Computed values

monoclinic ordered Ge₀.₂₅Si₀.₇₅ (C2), -4.5% biaxial strain in the (001) plane, other dimensions held | revTPSS | calculated band gap E_g: 0.00 eV
rhombohedral sodium indate (NaInO₂) (R3̄m), +2% uniaxial strain along [11-20] | DFT (PBEsol) | calculated band gap E_g: 1.92 eV [measured: unstrained NaInO2 (rhombohedral delafossite, R-3m): band gap 3.9 eV (powder, diffuse reflectance spectroscopy)]
monoclinic ordered Sn₀.₂₅Si₀.₇₅O₂ (C2), at 6 GPa | PBE0@PBE | calculated band gap E_g: 5.96 eV
cubic Mg₄PbSiO₈ (F4̄3m), +1% biaxial strain in the (111) plane | HSE06@PBE | calculated lowest direct band-gap energy E_dir: 3.317 eV
hexagonal CoSb₆Te₂ (P6̄2m) | DFT (PBEsol) | atomic volume: 25.6 Å^3/atom
24R-SiC (R3m), -0.75% uniaxial strain along [11-20] | GFN1-xTB (tight binding) | hole effective mass m_h* harmonically averaged over directions: 0.914 m_e [measured: unstrained SiC (6H, P63mc): hole mass 1 m_e]
tetragonal Ba₂Zn₃As₂O₂ (I4/mmm), -3% biaxial strain in the (100) plane | PET-MAD-S 1.6 (machine-learned potential) | E_strain: 13.59 meV per atom | avg. in-plane stress (+ = tension): -3.872 GPa
trigonal ordered In₀.₂₅Al₀.₇₅N (P3m1), at 8 GPa | PBE+D4 | hole effective mass m_h* harmonically averaged over directions: 0.737 m_e